{"formula": "Bi₄GeTe₇", "sg": "P-3m1", "case": "-2% isotropic strain within the (0001) plane", "xc": "M06", "theoretical minimum vertical band gap [eV]": 1.857, "lab value": "unstrained Bi4GeTe7 (P-3m1): band gap = 0.21 eV (powder, temperature dependence of resistivity in the intrinsic region)"}
{"formula": "CN₂Zn", "sg": "I-42d", "case": "[110] axis strained by -1.5%, remaining dimensions unchanged", "xc": "HSE06 hybrid DFT", "theoretical minimum vertical band gap [eV]": 5.309, "strain energy E_s [meV atom⁻¹]": 0.891, "applied uniaxial stress (σ > 0 for tension) [GPa]": -1.436}
{"formula": "Au₂BrI", "sg": "P-42₁m", "case": "[110] axis strained by +1%, remaining dimensions unchanged", "xc": "evGW0@r2SCAN", "theoretical minimum vertical band gap [eV]": 2.809}
{"formula": "Al₂As₃In", "sg": "Imm2", "xc": "AK13", "theoretical minimum vertical band gap [eV]": 2.248}
{"formula": "GaTaO4", "sg": "Cmmm", "case": "+3% uniaxial strain along [100]", "xc": "AK13", "theoretical minimum vertical band gap [eV]": 2.563}
{"formula": "AlAs", "sg": "P4₂/mnm", "case": "[110] axis strained by -3.6%, remaining dimensions unchanged", "xc": "PBEsol+D3(BJ)", "theoretical minimum vertical band gap [eV]": 1.176, "lab value": "unstrained AlAs (zincblende, F-43m): smallest direct gap = 3.03 eV (300 K, excitonic gap, high impurity content, photoluminescence)"}
{"formula": "O₁₀Sr₄Ti₃", "sg": "I4/mmm", "case": "-1% isotropic strain within the (001) plane", "xc": "r2SCAN+D3(BJ)", "theoretical minimum vertical band gap [eV]": 2.655}
{"formula": "Cd₃Se₄Zn", "sg": "R3m", "case": "in the unit cell of Cd₃ZnS₄", "xc": "DFT (PBEsol)", "theoretical minimum vertical band gap [eV]": 0.778}
{"formula": "MgSe₄Zn₃", "sg": "R3m", "case": "in the unit cell of CdZn₃Se₄", "xc": "CAM-B3LYP", "theoretical minimum vertical band gap [eV]": 4.891}
{"formula": "CaLaNO", "sg": "R3m", "xc": "HSE06 hybrid DFT", "theoretical minimum vertical band gap [eV]": 2.900}
{"formula": "MoN₂", "sg": "P6₃/mmc", "case": "+1.2% uniaxial deformation along [11-20]", "xc": "AM05", "theoretical minimum vertical band gap [eV]": 1.187}
{"formula": "MgO₅TiZr", "sg": "Cmc2₁", "case": "under 8 GPa pressure", "xc": "HISS", "theoretical minimum vertical band gap [eV]": 6.037}
{"formula": "Ag₂BaSeSiTe₃", "sg": "Cm", "xc": "HSE06 hybrid DFT", "theoretical minimum vertical band gap [eV]": 1.155}
{"formula": "BiF₅OTl₂", "sg": "I4mm", "case": "in the unit cell of Cs₂BiOF₅", "xc": "PBE0", "theoretical minimum vertical band gap [eV]": 4.709}
{"formula": "4H-S₂Sn", "sg": "P6₃mc", "case": "-2.4% uniaxial deformation along [11-20]", "xc": "DFT-LDA", "theoretical minimum vertical band gap [eV]": 1.363, "lab value": "unstrained S2Sn (CdI2 type (C6), P-3m1): smallest direct gap = 2.88 eV (direct transition, optical absorption)"}
{"formula": "Na2ZnO2", "sg": "I4/mmm", "xc": "HSE06 hybrid DFT", "theoretical minimum vertical band gap [eV]": 3.309}
{"formula": "S₂SnZn", "sg": "R3m", "case": "+1.5% biaxial strain in (0001), no Poisson relaxation", "xc": "LC-ωPBE", "theoretical minimum vertical band gap [eV]": 6.053}
{"formula": "La₄N₂O₃", "sg": "C2/m", "xc": "HSE06 hybrid DFT", "theoretical minimum vertical band gap [eV]": 2.738}
{"formula": "GeO₇SiSnTi", "sg": "P1", "xc": "HSE06 hybrid DFT", "theoretical minimum vertical band gap [eV]": 2.848}
{"formula": "Mg4ZnO5", "sg": "I4/mmm", "case": "at 9 GPa", "xc": "DD-r2SCANH", "theoretical minimum vertical band gap [eV]": 7.580}
{"formula": "MgTe₂Zn", "sg": "P-4m2", "case": "-0.75% isotropic strain within the (001) plane", "xc": "DFT-LDA", "theoretical minimum vertical band gap [eV]": 1.652}
{"formula": "NOP", "sg": "Cc", "xc": "PBEsol+D3(BJ)", "theoretical minimum vertical band gap [eV]": 5.475}
{"formula": "Br₄Cs₃Fr", "sg": "Cmmm", "case": "-1.5% isotropic strain within the (010) plane", "xc": "DD-RSH-CAM", "theoretical minimum vertical band gap [eV]": 7.455}
{"formula": "ScBrI2", "sg": "Cm", "xc": "HSE06+D3", "theoretical minimum vertical band gap [eV]": 3.636}
{"formula": "BrHSeTl₂", "sg": "P2₁/m", "case": "+1.2% isotropic strain within the (001) plane", "xc": "M05-2X", "theoretical minimum vertical band gap [eV]": 4.544}
{"formula": "Br₆SrTh", "sg": "C2/m", "case": "in the unit cell of CaThBr₆", "xc": "DD-RSH-CAM", "theoretical minimum vertical band gap [eV]": 6.378}
{"formula": "AsGa₂N", "sg": "P-4m2", "case": "shear strain of +4.5% between the [110] and [001] directions", "xc": "HSE06 hybrid DFT", "theoretical minimum vertical band gap [eV]": 0.551, "strain energy E_s [meV atom⁻¹]": 8.103, "σ_shear [GPa]": 3.494}
{"formula": "β-BaHfO₈P₂", "xc": "revPBE0", "theoretical minimum vertical band gap [eV]": 7.142}
{"formula": "Ag₂BeS₄Ti", "sg": "I-42m", "case": "-3% uniaxial deformation along [100]", "xc": "HSE06 hybrid DFT", "theoretical minimum vertical band gap [eV]": 2.224, "strain energy E_s [meV atom⁻¹]": 2.240, "applied uniaxial stress (σ > 0 for tension) [GPa]": -1.135}
{"formula": "MgV2O6", "sg": "C2/m", "case": "-2.4% biaxial strain in the (010) plane", "xc": "GLLB-SC", "theoretical minimum vertical band gap [eV]": 4.547}
{"formula": "F₅KZr", "sg": "Immm", "case": "-1.5% biaxial strain in (001), no Poisson relaxation", "xc": "DFT (PBEsol)", "theoretical minimum vertical band gap [eV]": 6.139}
{"formula": "PtS₂", "sg": "P6₃mc", "case": "-0.8% isotropic strain within the (0001) plane", "xc": "v2-sregTM", "theoretical minimum vertical band gap [eV]": 1.194}